Computed values

Experiment gives PbFe12O19 (P63/mmc) a band gap of 2.3 eV (n-type electrode). PbFe12O19 (lead hexaferrite) in P63/mmc was studied in r²SCAN+rVV10, corrected for spin-orbit coupling, where its computed VBM–CBM gap equals 0.88 eV. Rb1 Se2 Tb1 in R-3m (based on the r²SCAN-rVV10 crystal structure) was studied in mBJ (remark: 4f levels left out), where its computed VBM–CBM gap equals 2.86 eV. Measurements on InSb (F-43m) find a band gap of 0.18 eV (sphalerite, at Γ). indium monoantimonide-I was studied in r²SCAN, corrected for spin-orbit coupling, where its computed VBM–CBM gap equals 0.00 eV. AlI3 in P21/c was studied in r²SCAN, corrected for spin-orbit coupling, where its computed VBM–CBM gap equals 3.42 eV. In experiments on P2 S6 Sn1 (R3), the band gap is 2.3 eV (layered rhombohedral R3, single crystal, UV-Vis-NIR transmission). Within DFT-HSE06, P2 S6 Sn1 in R3 is found to have a computed VBM–CBM gap of 2.29 eV. When Sn3N4 (Fd-3m) is measured, the band gap is 1.6 eV (powder, soft X-ray absorption and emission spectroscopy). Within CAM-B3LYP, γ-tritin tetranitride (geometry optimized with r2SCAN) is found to have a computed VBM–CBM gap of 4.44 eV. Na2SO3 in P-3 was studied in AM05, where its computed VBM–CBM gap equals 4.91 eV. Within PBE+D3, Ba2 O8 V2 Zn1 in P21/c is found to have a computed VBM–CBM gap of 3.47 eV.